Computed values

ZrMo2ReS8 (P3m1), -2.4% biaxial strain in the (0001) plane | PBE+D3(BJ) | lattice constant a: 3.184 Å | lattice constant c: 23.89 Å | density: 5.747 g/cm³ | mean distance to the nearest neighbour: 2.423 Å | shortest distance from Mo to its first shell of neighbours: 2.406 Å | longest distance from Mo to its first shell of neighbours: 2.409 Å
ZnSnO3 (C2/m) | DFT-PBE | volume: 12.7 Å³ per atom
MnRhNiSn (F-43m), +1% biaxial strain in the (111) plane | PET-OMat-S (machine-learned potential) | volume: 15.0 Å³ per atom
Ta2O5 (Cmmm), +3% biaxial strain in the (001) plane, other dimensions held | SCAN | calculated smallest direct gap: 3.154 eV; vs lab value: unstrained Ta2O5 (Amm2): band gap 4.0 eV (powder, diffuse reflectance)
Ni3SeO6 (R3) | SevenNet-0 (machine-learned potential) (remark: not the ground state) | elastic constant C44: 66.93 GPa | Poisson's ratio (Hill average): 0.304 | longitudinal speed of sound in a polycrystal: 6.524 km/s | transverse speed of sound in a polycrystal: 3.461 km/s | elastic Debye temperature: 532.1 K
BiSbI6, freestanding sheet, +2% uniaxial strain along a shortest lattice vector, other dimensions held | PET-OMat-S (machine-learned potential) | energy relative to the unstrained cell: 0.870 meV/atom | uniaxial stress, positive in tension: 0.208 N/m
CaPbSn2O6 (P4/mmm) | DFT-r2SCAN | electron effective mass: 0.27 electron masses
Ge2V2Te5 (P-3m1), -0.5% biaxial strain in the (0001) plane | rVV10 | magnetic moment: 0.45 μB per atom
Cu2O3 (Pn-3m) | DFT-r2SCAN | density: 5.803 g/cm³ | mean distance to the nearest neighbour: 2.011 Å | lattice constant a: 4.645 Å | mean distance from the Cu site to its 6 nearest neighbours: 2.011 Å
Ti2SiO6 (C2), -3% uniaxial strain along [001] | DFT-PBEsol | volume: 16.2 Å³ per atom
L10 CoPd | WC | volume: 12.8 Å³ per atom
ordered Sc0.25Ga0.25Al0.5N (Pm), +0.75% uniaxial strain along [010] | PET-MAD-S 1.6 (machine-learned potential) | volume: 11.6 Å³ per atom
Rb2VW5O18 (Cmmm) | DFT-r2SCAN | largest spin moment on one atom: 0.740 μB
CoNi3Si8 (Pmmm) | PET-MAD-S 1.6 (machine-learned potential) | volume: 12.7 Å³ per atom
Ga5AlAs6 (Pm) | DFT-PBEsol | mean distance from the As site to its 4 nearest neighbours: 2.454 Å
Fe4MnNi2 (R-3m) | PET-OMat-S (machine-learned potential) | elastic constant C44: 43.63 GPa